First-principles data

AgNi2VS4 in P-42m, +2.4% [110] uniaxial strain by HSE06 => V/N 22.3 A^3/atom
Sr4ZrPb3O12 in P-1, -0.8% biaxial strain in the (010) plane by HSE06 => theoretical bandgap 2.36 eV
Cs2H2FCl3 in Fmm2, +2.4% [100] uniaxial strain by PET-OMat-S (machine-learned potential) => V/N 29.9 A^3/atom
NbRhCo4 in F-43m by HSE06 => net spin moment 1.27 μ_B/atom
BiScF6 in R-3 by r2SCAN (remark: doubtful) => direction-averaged optical dielectric constant 2.283, static refractive index n(0) averaged over directions 1.511
ordered Mg0.4Cd0.4Hg0.2Te in R3m by PBEsol => formation energy -0.50 eV/atom
RbCd4P2Sb in R-3m, cell parameters taken from RbCd4P2As by r2SCAN (remark: without LO-TO splitting) => highest-frequency Γ mode without LO–TO splitting 282 1/cm
SnGe6C in P3m1, +2.25% strain along [0001], no Poisson relaxation by HSE06 => DOS within ~0.2 eV of E_F 0.134 states/eV per atom
WMoNiAl in F-43m, cell parameters taken from TaMoNiAl by HSE06 => DOS within ~0.2 eV of E_F 0.191 states/eV per atom, spin polarization near E_F 99.97 %, maximum atom-resolved spin moment 1.012 Bohr magnetons
Hg2Cu3S3Te2 in R3m by HSE06 => V/N 23.3 A^3/atom
CdMnTe2 in Pmm2 by r2SCAN+rVV10 (remark: not the ground state) => maximum atom-resolved spin moment 4.590 Bohr magnetons
Nb3Au2 in I4/mmm, +2.4% equibiaxial strain in (001) by MACE-MPA-0 (machine-learned potential) => lowest q = 0 optical phonon frequency ν_opt (minus sign if imaginary) 81.23 1/cm
GaAl4N2P3 in I-4m2 by HSE06 => theoretical bandgap 0.57 eV
MgZnO2 in I41/amd, on the lattice of MgNiO2 by HSE06 => lowest q = 0 optical phonon frequency ν_opt (minus sign if imaginary) 171.4 1/cm
Ru2RhNiAl4 in Pmm2, -1% [100] uniaxial strain by MACE-MPA-0 (machine-learned potential) => energy relative to the unstrained structure 1.037 meV atom⁻¹, uniaxial stress (tension positive) -2.549 GPa
RuNi2Ga3 in P4/mmm by PBEsol => DOS within ~0.2 eV of E_F 0.396 states/eV per atom, G_H 77.11 GPa, Hill Young's modulus E_H 203.8 GPa, C11 254.5 GPa, C12 163.6 GPa, C13 143.2 GPa
SrAgAuAl3 in P6_3/mmc by PET-OMAD-S (machine-learned potential) => transverse sound velocity v_t of the polycrystalline aggregate 2.552 km s⁻¹, Debye temperature derived from elastic moduli 313.7 K
SiSSe in Ima2, +2% biaxial strain in the (010) plane, other dimensions held by rVV10 (remark: doubtful: it relaxed to a cell whose proportions differ from the given one's by over 8%) => energy relative to the unstrained structure 3.979 meV atom⁻¹, average in-plane normal stress (+ tensile, − compressive) 1.169 GPa
ordered Cs0.5K0.5MgSb0.25As0.75 in I4mm, +0.75% equibiaxial strain in (001) by r2SCAN => lowest q = 0 optical phonon frequency ν_opt (minus sign if imaginary) 49.65 1/cm
Sr4SnTe5 in I4/mmm, -0.75% [001] uniaxial strain by evGW0@PBEsol => theoretical smallest valence-to-conduction band gap at the same k-point 1.281 eV
B6As5N in P31m by PET-OMAD-S (machine-learned potential) => compression modulus 160 GPa
Ti2PtAl3 in R-3m by SevenNet-0 (machine-learned potential) => C44 55.89 GPa, Poisson's ratio (Hill) 0.324, v_L (polycrystal) 5.798 km s⁻¹, transverse sound velocity v_t of the polycrystalline aggregate 2.960 km s⁻¹, Debye temperature derived from elastic moduli 393.6 K
Tl3TaS4 in I-43m by r2SCAN => static dielectric constant κ 18.3
In3P2As in Cm by PBEsol => V/N 26.3 A^3/atom
ZnSnS3 in R-3 by LDA => V/N 20.3 A^3/atom
ordered MgScMo0.5W0.5O4 in C2/m, +1.5% [010] uniaxial strain by HSE06 (remark: not the ground state) => d_max from O to its first coordination shell 2.145 Å, average Poisson strain -0.468 %
NbWSe4 in Cm, cell parameters taken from NbWTe4 by r2SCAN+rVV10 => DOS within ~0.2 eV of E_F 0.474 states/eV per atom
B2 PdCu in Pm-3m by PET-OMAD-S (machine-learned potential) => formation energy -0.11 eV/atom; vs observed: formation enthalpy = -25.3 kJ/mol, or -0.131 eV/atom
MgHe2TiF6 in Fm-3m by LDA => V/N 11.0 A^3/atom
CaCd2ZnTe4 in R3m by r2SCAN => V/N 35.5 A^3/atom
CaZn2GaSi in I-4m2 by r2SCAN => ρ × λ parallel to the c axis 72.82 10⁻¹⁶ Ω m²
Nb2AgC in R-3m by SevenNet-0 (machine-learned potential) (remark: without LO-TO splitting) => highest-frequency Γ mode without LO–TO splitting 544 1/cm